DFT results

RPBE gives 2H-CuGaO$_2$ (P6$_3$/mmc) (+3% equibiaxial strain in (0001)) (remark: doubtful) a directional harmonic mean hole mass ⟨1/m$_h$*⟩⁻¹ of 3.342 mₑ.
PBEsol gives zinc-blende CdTe (F-43m) (-1% uniaxial strain along [111]) a calculated smallest direct gap of 0.613 eV. As measured, unstrained CdTe (cubic, F-43m) has a band gap of 1.45 eV.
GFN1-xTB (tight binding) predicts that AlGa$_5$N$_6$ (Cm) has a frequency of the lowest Γ-point optical mode (negative values denote imaginary frequencies) of 96.77 cm-1.
PET-MAD-S 1.6 (machine-learned potential) predicts that SiGe$_2$N$_4$ (R3m) has a cell volume per atom of 9.3 Å³/atom.
PBEsol+D3(BJ) gives Mg$_3$ZnGe$_2$O$_8$ (R$\bar{3}$m) a cell volume per atom of 10.1 Å³/atom.
rev-vdW-DF2 gives α-GeSe (Pnma) a lattice constant a of 11.07 angstrom, a cell length b of 3.898 angstrom, a lattice parameter c of 4.372 angstrom, a volumetric mass density of 5.335 g/cm3 and a mean nearest-neighbour distance of 2.584 angstrom. In experiments on it, a = 10.818, b = 3.833, c = 4.388 Å (powder XRD, on the paper's own axes) and the density is 5.6 g/cm³ (orthorhombic, 298 K).
LDA gives Ag$_2$CoSn (Pm) (without spin polarization) (remark: doubtful: it includes the strain energy of another functional's geometry) a ΔE vs. the FM-initialized calculation of -39.48 meV per Co atom.
LDA predicts that Ni3Ga (Pm-3m) (on the lattice of Ni3Si) has a N(E) within ~0.2 eV of E$_F$ of 1.058 states/eV per atom, an avg. Fermi velocity v$_F$ of 2.204 10⁵ m/s, a spin polarisation near the Fermi level of -24.43 % and a maximum spin magnetic moment on a single atom of 0.201 Bohr magnetons.
GW (G0W0 from PBEsol) predicts that CaCdF$_4$ (P4/mmm) has a calculated smallest direct gap of 7.169 eV.
PW91+U gives ZnCdNi$_4$O$_8$ (F$\bar{4}$3m) (FM) a cell volume per atom of 10.7 Å³/atom.
LDA gives Ba2CuTeO6 (I4/m, No. 87) (using the Sr2CuTeO6 cell parameters) a N(E) within ~0.2 eV of E$_F$ of 0.202 states/eV per atom, a spin polarisation near the Fermi level of -17.30 % and a maximum spin magnetic moment on a single atom of 0.347 Bohr magnetons.
rigid-ion Morse (force field) gives Li$_8$TiO$_6$ (P6$_3$cm) a bulk modulus B$_0$ of 103 GPa.